First-principles data

## tetragonal MgCrRh2 (No. 123)
HSE06 results
calculated energy gap: 0.0 eV

## tetragonal Cu4O3 (No. 141), -0.8% (110) biaxial strain
r²SCAN results
calculated energy gap: 0.0 eV
experiment: Cu4O3 (I41/amd): band gap 1.5 eV (film, optical absorption)

## orthorhombic CsNa5As2 (No. 71)
LDA results
calculated energy gap: 0.0 eV

## cubic Ti3SnC (No. 221), in the Ti3AlC lattice
OFR2 results
calculated energy gap: 0.0 eV

## tetragonal Nb3Ru4Cu (No. 139)
HSE06 results
calculated energy gap: 0.0 eV

## hexagonal Cs4RbKBi2 (No. 187)
N12 results
calculated energy gap: 0.0 eV

## tetragonal Y4Hf3 (No. 139), (001) plane strained biaxially by +3%, remaining dimensions unchanged
HSE06 results
calculated energy gap: 0.0 eV

## trigonal In7GaP5As3 (No. 156)
PBEsol results
remark: doubtful: the gap is so narrow that the bands may be crossed or inverted
calculated energy gap: 0.1 eV